formula & space group & system & functional & remark & result & experiment \\
\hline
InGaAsSb & R3m & +3% biaxial strain in the (10-10) plane & DFT-PBEsol & - & calculated band-gap energy 0.00 eV & - \\
MoZrCS & P3m1 & P3m1 ordered phase, 50% dissimilar pairs & DFT-PBE & doubtful: it includes the strain energy of another functional's geometry & energy relative to the P$\bar{6}$m2 ordering with 100% unlike pairs 16.32 meV atom⁻¹ & - \\
BiSeBr & Pnma & on the lattice of BiSBr & HSE06@PBE & - & calculated minimum direct band gap 2.251 eV & BiSeBr (Pnma): smallest direct gap = 1.54 eV (film, room-temperature photoluminescence peak) \\
NbAlO$_4$ & P$\bar{4}$m2 & pressure: 10 GPa & PET-OMAD-S (machine-learned potential) & - & average volume per atom 9.3 Å³ per atom & - \\
TiBi$_2$MgO$_6$ & R3 & - & AM05 & doubtful & hole effective mass (harmonic mean over directions) 1.655 m₀ & - \\
MoWS$_4$ & P$\bar{6}$m2 & biaxial ε$_∥$ = +4.5%, (0001) plane & GFN1-xTB (tight binding) & doubtful: it relaxed to a cell whose proportions differ from the given one's by over 8% & calculated minimum direct band gap 0.725 eV & unstrained Mo0.5W0.5S2 (alloy, 2H, P63/mmc): smallest direct gap = 1.94 eV (80 K, reflectance spectroscopy) \\
WBa$_3$S$_6$ & Fm$\bar{3}$m & - & DFT-PBE & - & unit-cell parameter a 10.54 Å; density 4.466 g/cc; mean nearest-neighbor separation 2.699 Å; shortest W–X distance (X in the first shell) 2.374 Å; distance from W to its farthest first-shell neighbor 2.374 Å & - \\
C15 Ni$_2$Zr & - & - & EAM (force field) & - & average volume per atom 13.4 Å³ per atom & volume = 13.84 Å³/atom (diffraction) \\